DFT results

ZrHf2N4 in R3m | HSE06@PBE | theoretical band-gap energy 1.92 eV
monoclinic LuCsC2O6 in C2/c, no. 15, [100] axis strained uniaxially by -1% | PBEsol | theoretical band-gap energy 4.29 eV
rhombohedral In2ScYN4 in R-3m, no. 166, [11-20] axis strained uniaxially by -4.5% | r²SCAN | theoretical band-gap energy 1.90 eV
tetragonal ordered Zr0.5Ti0.5O2 in P-4m2, no. 115, P = 2 GPa | PBEsol | theoretical band-gap energy 2.40 eV; vs measured: Zr0.5Ti0.5O2 (alloy, Pbcn) at ambient pressure: band gap 3.65 eV (diffuse reflectance at room temperature)